Computed values

In8Ba8O19 (space group Cm, no. 8), V_In, Wyckoff site 2a, x = 0.75, y = 0, z = 0.33 / r2SCAN with HSE06 band edges (remark: further charges may be stable) / zero phonon line (electron capture at charge 0) 1.57 eV / relaxation energy (electron capture at charge 0) 0.81 eV / mean phonon energy (electron capture at charge 0) 39 meV / lower bound on the Huang Rhys factor (electron capture at charge 0) 20.9 / classical barrier to nonradiative capture (electron capture at charge 0) 0.18 eV / emission peak if radiative (electron capture at charge 0) 0.76 eV
cubic aluminium trifluoride / DFT-r2SCAN / volume 12 Å³ per atom; vs measured: AlF3 (R-3c): volume 10.92 Å³/atom (diffraction)
rock-salt scandium monosulphide / DFT-r2SCAN / nearest neighbours (Sc–S) 2.60 Å
zircon-type ScAsO4 (space group I41/amd), Mn on Sc's site / r2SCAN with HSE06 band edges (remark: further charges may be stable) / transition level above valence band (+1/0) 1.43 eV / transition level below conduction band (+1/0) 4.57 eV / transition level above valence band (0/-1) 2.56 eV / transition level below conduction band (0/-1) 3.44 eV / transition level above valence band (-1/-4) 5.50 eV / transition level below conduction band (-1/-4) 0.50 eV